Calculated properties

AsSb3Se3Te3 (R3m)
functional: SevenNet-0+D3(BJ) (machine-learned potential)
ΔEf: -0.17 eV atom⁻¹

TiNb3Li4 (#229), -3% equibiaxial strain in (111)
functional: PBE
calculated E_gap: 0.00 eV

Co3Pd2Ni2 (#160), -1.6% equibiaxial strain in (0001)
functional: PBE
lattice parameter along the a axis: 2.574 angstrom
lattice constant c: 44.34 angstrom
mass density: 9.929 g/cm^3
average distance from each atom to its closest neighbor: 2.512 angstrom
d_min(Pd–first shell): 2.574 angstrom
maximum distance from Pd to its first-shell neighbors: 2.673 angstrom

ZrW (#65), cell parameters taken from ZrTa
functional: LDA
DOS within ~0.2 eV of EF: 1.319 states/eV per atom
average band velocity magnitude at EF: 4.827 10⁵ m/s

ordered PbSe0.5Te0.5 (#12), P2/m atomic arrangement with 50% mixed pairs
functional: LAK
calculated E_gap: 1.03 eV
observed: PbSe0.5Te0.5 (alloy, Fm-3m): band gap = 0.3 eV (300 K, optical gap)

ordered Sn0.5Ge0.5O (#8)
functional: rev-vdW-DF2
reciprocal of the direction-averaged inverse hole effective mass: 1.097 m0

MoAsBr (#187)
functional: PBEsol
DOS within ~0.2 eV of EF: 0.944 states/eV per atom

HfZrIn (#46)
functional: PET-OMAD-S (machine-learned potential)
ΔEf: -0.16 eV atom⁻¹

antimony (#221)
functional: PET-MAD-S 1.6 (machine-learned potential)
volume: 29.3 A^3/atom
observed: volume = 31.55 Å³/atom (diffraction)

GaAl2As3 (#156), cell parameters taken from GaAl2P3
functional: PBEsol0
calculated direct band gap: 3.083 eV

ScAl4BN6 (#156)
functional: optB88-vdW
remark: doubtful: it includes the strain energy of another functional's geometry
ΔEf: -1.48 eV atom⁻¹

GeSnF2I2, isolated sheet
functional: PBEsol
remark: doubtful
VBM depth below vacuum: 5.93 eV

HfTaC2 (#166), -1.5% equibiaxial strain in (0001)
functional: TPSS
volume: 11.5 A^3/atom

K4ZnP2 (#166), -0.5% equibiaxial strain in (0001)
functional: revPBE
volume: 35.3 A^3/atom
observed: unstrained K4ZnP2 (R-3m): volume = 34.53 Å³/atom (diffraction)

Sc2GaAl3N6 (#8), ε = +1% along [100], all other strain components zero
functional: MACE-MPA-0 (machine-learned potential)
energy relative to the unstrained structure: 0.846 meV per atom
uniaxial normal stress (compression negative): 2.691 GPa

ordered Ge0.5Si0.5S2 (#82)
functional: MACE-MPA-0+D3(BJ) (machine-learned potential)
frequency of the lowest Γ-point optical mode (negative values denote imaginary frequencies): 100.8 cm⁻¹

Sc2TiS4Cl2 (#139)
functional: PET-OMat-S (machine-learned potential)
G_VRH: 21.81 GPa
Hill Young's modulus EH: 55.94 GPa
elastic constant C11: 88.31 GPa
elastic constant C12: 38.62 GPa
elastic constant C13: 12.09 GPa
elastic constant C33: 86.68 GPa

strontium bromide (#225), cell parameters taken from SrCl2
functional: PBEsol
Voigt-Reuss-Hill Poisson ratio ν_VRH: 0.391
aggregate compressional wave velocity VP: 4.130 km s⁻¹
polycrystalline transverse sound velocity: 1.749 km s⁻¹
Debye characteristic temperature from elastic data: 195.0 K

Mg3SSe2 (P3m1), -1.5% uniaxial strain along [11-20], other dimensions held
functional: PBE
remark: without LO-TO splitting
maximum zone-center phonon frequency (no LO-TO splitting): 356 cm⁻¹

nickel
functional: r2SCAN
net spin moment: 0.70 μB per atom
observed: saturation moment per atom = 0.616 μB (fcc, ground state, T = 0)

Zr2VRu3Si3 (Amm2), -4.5% uniaxial strain along [100]
functional: PET-OMat-S (machine-learned potential)
energy relative to the unstrained structure: 15.10 meV per atom
uniaxial normal stress (compression negative): -6.326 GPa

anti-K2NiF4-type Sr4Sb2O
functional: PBE
reciprocal of the direction-averaged inverse hole effective mass: 0.272 m0
G_VRH: 27.71 GPa
Hill Young's modulus EH: 67.93 GPa
elastic constant C11: 85.87 GPa
elastic constant C12: 19.73 GPa

rutile-type silica
functional: PBEsol
G_VRH: 211.5 GPa
Hill Young's modulus EH: 511.9 GPa
elastic constant C11: 424.6 GPa
elastic constant C12: 200.5 GPa
elastic constant C13: 184.8 GPa
observed: shear modulus = 220 GPa (stishovite (rutile structure), 298 K, isotropic average), Young's modulus = 536.2 GPa (single crystal, Hill average of measured single-crystal constants), C11 = 453 GPa (stishovite (rutile structure), 298 K), C12 = 211 GPa (stishovite (rutile structure), 298 K), C13 = 203 GPa (stishovite (rutile structure), 298 K)

Au2CuSn3 (#12), +2% uniaxial strain parallel to [010]
functional: MACE-MPA-0 (machine-learned potential)
volume: 22.5 A^3/atom

Sb2O2ClBr, isolated sheet, uniaxially strained in-plane by +4.8%, normal to a shortest lattice vector, remaining dimensions unchanged
functional: PBEsol
average distance from each atom to its closest neighbor: 2.375 angstrom
out-of-plane distance between the outermost atoms: 5.529 angstrom
d_min(O–first shell): 2.113 angstrom
maximum distance from O to its first-shell neighbors: 2.525 angstrom

hafnium germanate (#119)
functional: AM05
me*: 0.53 m0

Zn3SSeTe (#156)
functional: GW (G0W0 from PBE)
calculated E_gap: 1.24 eV

BiFe2AlO6 (#146), [1-100], [0001] shear strain component = +3.6%
functional: PBE
calculated E_gap: 0.57 eV

Mn2Fe3PdNi4 (#99)
functional: SevenNet-0 (machine-learned potential)
remark: without LO-TO splitting
maximum zone-center phonon frequency (no LO-TO splitting): 339 cm⁻¹

zinc-blende MgSe (F-43m)
functional: GW (G0W0 from PBE)
calculated direct band gap: 4.163 eV
observed: band gap = 4.05 eV (zinc blende, 300 K)

Cu2InGaO4 (#164)
functional: PBEsol
remark: doubtful
reciprocal of the direction-averaged inverse hole effective mass: 2.850 m0

Ca3ZnO4 (#221)
functional: rigid-ion Morse (force field)
volume: 12.8 A^3/atom